Calculated properties

Compound, Symmetry, System, experiment, Functional, Result
TiNb2TaSi4, Pmm2, -, -, PBEsol, E_form -0.45 eV atom⁻¹
trigonal TiNb3CN3, "P3m1, No. 156", "ε_[11-20] = -1.2%, uniaxial", -, PET-MAD-S 1.6 (machine-learned potential), "strain energy Es 1.248 meV atom⁻¹; uniaxial stress (+ tensile, − compressive) -2.984 GPa"
T′-phase La2CuO4, -, -, La2CuO4 (Cmce): volume 13.63 Å³/atom (diffraction), MACE-MPA-0 (machine-learned potential), atomic volume 14.7 Å³ per atom
monoclinic Ca2NiN2, "C2/m, No. 12", "ε_[010] = +1%, uniaxial", -, r2SCAN, D(E) averaged from about 0.2 eV below to about 0.2 eV above EF 0.243 states/eV per atom